With PET-MAD-S 1.6 (machine-learned potential), we obtain for ordered SnS0.2Te0.8 (I4/mmm) a volume of 31 Å³/atom. With PW91, we obtain for B2Te5 (I4/m) a volume of 27 Å³/atom. Calculations on HFeSe2 (Pnnm) ((100) biaxial strain, ε = +3%) with DFT (LDA) yield a volume of 14 Å³/atom. With DFT-PBEsol, we obtain for ordered Ta0.5Nb0.5N (P3m1) (ε_[11-20] = -1%, uniaxial) a volume of 10 Å³/atom. Calculations on InSn (P6_3/mmc) with DFT-r2SCAN yield a volume of 29 Å³/atom. Calculations on wurtzite CdO (P63mc) (-1% biaxial strain in the (0001) plane) with DFT-PBEsol yield a volume of 16 Å³/atom. In the lab, unstrained CdO (Fm-3m) shows a volume of 12.94 Å³/atom (diffraction). Calculations on Zr6TiN7 (R-3m) (+1% biaxial strain in the (0001) plane) with PET-OMat-S (machine-learned potential) yield a volume of 12 Å³/atom. Calculations on ordered GaTe0.5Se0.5 (P-3m1) ((0001) biaxial strain, ε = +2.4%) with PBE+D3(BJ) yield a volume of 28 Å³/atom. With PET-MAD-S 1.6+D3(BJ) (machine-learned potential), we obtain for Ga4Al3As7 (R3m) (R3m order with 29% unlike pairs) a volume of 22 Å³/atom. With DFT-PBEsol, we obtain for GaAlB2N4 (Cm) ((001) biaxial strain, ε = -2.4%) a volume of 8 Å³/atom. Calculations on ordered AlP0.6As0.4 (R3m) ((0001) biaxial strain, ε = +3%) with DFT-PBEsol yield a volume of 22 Å³/atom. With DFT-PBEsol, we obtain for YGaAlN3 (Cm) a volume of 13 Å³/atom. With PBE+U, we obtain for Co2PbSb3O8 (Ama2) a volume of 16 Å³/atom. Calculations on BaWO3 (Pm-3m) with MS2 yield a volume of 13 Å³/atom. Calculations on Co2IrPd2Si5 (P4mm) (9 GPa) with DFT-PBEsol yield a volume of 12 Å³/atom. With DFT-PBE, we obtain for MgZn5Se6 (Cm) a volume of 24 Å³/atom. Calculations on TiMo2Si6 (C222) with DFT-PBEsol yield a volume of 13 Å³/atom. With PET-OMAD-S (machine-learned potential), we obtain for Lu2ScIn9 (P-3m1) (-0.8% biaxial strain in the (11-20) plane) a volume of 23 Å³/atom. With DFT-PBE, we obtain for Ni4AgCuSn2 (P4/mmm) (-3% biaxial strain in the (100) plane) a volume of 14 Å³/atom. Calculations on Ta4V3C7 (R-3m) with PET-MAD-S 1.6 (machine-learned potential) yield a volume of 10 Å³/atom. With PBE+D3, we obtain for In4TeSeS2 (P3m1) a volume of 30 Å³/atom. Calculations on ScYAl2O6 (R3) with DFT-PBEsol yield a volume of 10 Å³/atom. With PET-OMat-S (machine-learned potential), we obtain for LaSi2 (I4/mmm) a volume of 26 Å³/atom. With DFT (LDA), we obtain for In2Te5 (I4/m) (ε_[001] = +0.75%, uniaxial) a volume of 33 Å³/atom. Experimentally, unstrained In2Te5 (C2/c) has a volume of 35.19 Å³/atom (diffraction).